Computed values

Task: estimate the r2SCAN result for Ni2PbO4 (Fd-3m).
Answer: density 7.898 g/cm³, mean distance to the nearest neighbour 2.055 Å, lattice constant a 8.678 Å and mean distance from the Pb site to its 4 nearest neighbours 2.107 Å

Q: What does r2SCAN give for Lu4HfZrN6 (C2/m)?
A: The density is 11.51 g/cm³, the mean distance to the nearest neighbour is 2.305 Å, the lattice constant a is 17.18 Å, the lattice constant b is 3.290 Å, the lattice constant c is 5.702 Å and the β of the conventional cell is 109.4 °.

Q: What does r2SCAN give for Y6InSnC2 (Fm-3m)?
A: The density is 5.578 g/cm³, the mean distance to the nearest neighbour is 2.654 Å, the lattice constant a is 9.802 Å and the mean distance from the In site to its 12 nearest neighbours is 3.466 Å.

Task: estimate the r2SCAN result for Hf3ZrS2 (P-3m1).
Answer: density 9.776 g/cm³, mean distance to the nearest neighbour 2.592 Å, lattice constant a 6.903 Å, lattice constant c 5.687 Å, mean distance from Zr to its 3 nearest neighbours 2.595 Å and mean distance from Hf to its 3 nearest neighbours 2.592 Å

Task: estimate the r2SCAN result for Rb2HfF6 (P-3m1).
Answer: density 4.993 g/cm³, mean distance to the nearest neighbour 2.201 Å, lattice constant a 6.104 Å, lattice constant c 4.776 Å and mean distance from the Rb site to its 12 nearest neighbours 3.048 Å
In the lab, it shows a = 6.134, c = 4.815 Å (diffraction).

Task: estimate the r2SCAN result for AgBSe2 (C2/c).
Answer: density 5.258 g/cm³, mean distance to the nearest neighbour 2.187 Å, lattice constant a 8.060 Å, lattice constant b 9.122 Å, lattice constant c 5.520 Å and β of the conventional cell 120.6 °

Task: estimate the r2SCAN result for VAu (P4/nmm).
Answer: density 13.29 g/cm³, mean distance to the nearest neighbour 2.669 Å, lattice constant a 3.195 Å, lattice constant c 6.069 Å and mean distance from the V site to its 14 nearest neighbours 2.871 Å

Q: What does HSE06 give for Cs2CdSeS (Ima2)?
A: The density is 4.343 g/cm³, the mean distance to the nearest neighbour is 3.021 Å, the lattice constant a is 6.919 Å, the lattice constant b is 7.586 Å, the lattice constant c is 14.26 Å and the mean distance from S to its 2 nearest neighbours is 2.580 Å.

Task: estimate the r2SCAN result for W3Cr (Pm-3n).
Answer: density 16.68 g/cm³, mean distance to the nearest neighbour 2.540 Å, lattice constant a 4.935 Å and mean distance from the W site to its 14 nearest neighbours 2.868 Å

Task: estimate the HSE06 result for MgZn5S2Te4 (Cm).
Answer: density 4.871 g/cm³, mean distance to the nearest neighbour 2.469 Å, lattice constant a 7.277 Å, lattice constant b 12.60 Å, lattice constant c 7.277 Å and β of the conventional cell 109.0 °

Task: estimate the r2SCAN result for Ti2Ru3PtAl2 (P4/mmm).
Answer: density 9.550 g/cm³, mean distance to the nearest neighbour 2.617 Å, lattice constant a 3.058 Å, lattice constant c 12.04 Å and mean distance from the Pt site to its 8 nearest neighbours 2.665 Å

Q: What does r2SCAN give for K2ZnSnSeTe3 (Cm)?
A: The density is 4.252 g/cm³, the mean distance to the nearest neighbour is 2.821 Å, the lattice constant a is 8.435 Å, the lattice constant b is 8.759 Å, the lattice constant c is 7.931 Å and the β of the conventional cell is 105.2 °.

Task: estimate the HSE06 result for Ba4YLu3O10 (C2).
Answer: density 6.768 g/cm³, mean distance to the nearest neighbour 2.252 Å, lattice constant a 17.70 Å, lattice constant b 6.176 Å, lattice constant c 6.365 Å and β of the conventional cell 111.1 °

Q: What does r2SCAN give for Ag2POF5 (Imm2)?
A: The density is 4.160 g/cm³, the mean distance to the nearest neighbour is 1.757 Å, the lattice constant a is 5.948 Å, the lattice constant b is 7.834 Å, the lattice constant c is 6.129 Å and the mean distance from the P site to its 6 nearest neighbours is 1.647 Å.

Q: What does r2SCAN give for BaCaAu2P2 (P-3m1)?
A: The density is 7.577 g/cm³, the mean distance to the nearest neighbour is 2.760 Å, the lattice constant a is 4.345 Å, the lattice constant c is 8.489 Å and the mean distance from the P site to its 3 nearest neighbours is 2.510 Å.

Q: What does r2SCAN give for Rb2TeBrCl5 (Cm)?
A: The density is 3.251 g/cm³, the mean distance to the nearest neighbour is 2.781 Å, the lattice constant a is 10.35 Å, the lattice constant b is 10.52 Å, the lattice constant c is 7.345 Å and the β of the conventional cell is 134.7 °.